Simulation summary

| formula | symmetry | case | experiment | method | bulk modulus K [GPa] |
|---|---|---|---|---|---|
| tetragonal In₂GaAl₂N₅ | I4̄m2 | - | - | DFT (PBEsol) | 170 |
| orthorhombic Ti₄Si₃O | Cmmm | - | - | hybrid DFT (HSE06) | 119 |
| TaMnIrNi | Pmmm | - | - | PET-OMat-S (machine-learned potential) | 193 |
| rock-salt SnSe | Fm-3m | started as Pmmn | SnSe (alpha-SnSe, GeS type, orthorhombic Pnma): bulk modulus 31.1 GPa (synchrotron powder XRD in DAC) | DFT-LDA | 59 |